CH3O7PrS (P43): theory against experiment

Volume. Calculations give 10.67 Å³/atom with r2SCAN+rVV10. Experiment gives 11.02 Å³/atom (296 K, diffraction) and 11.02 Å³/atom (296 K, diffraction).